TiRu (Pnma) / SOGGA11 / volume: 15.3 A^3/atom [measured: TiRu (Pm-3m): volume = 14.47 Å³/atom (diffraction)]
RbLiZnF₆ (P312), -1.5% uniaxial strain parallel to [0001] / GGA-PBEsol / volume: 15.4 A^3/atom
Na₂NiO₂ (R3̄m) / GGA-PBEsol / ΔEf: -0.90 eV/atom
Fr2ZnCdI6 (P-3m1) / GGA-PBEsol / calculated minimum direct band gap: 1.917 eV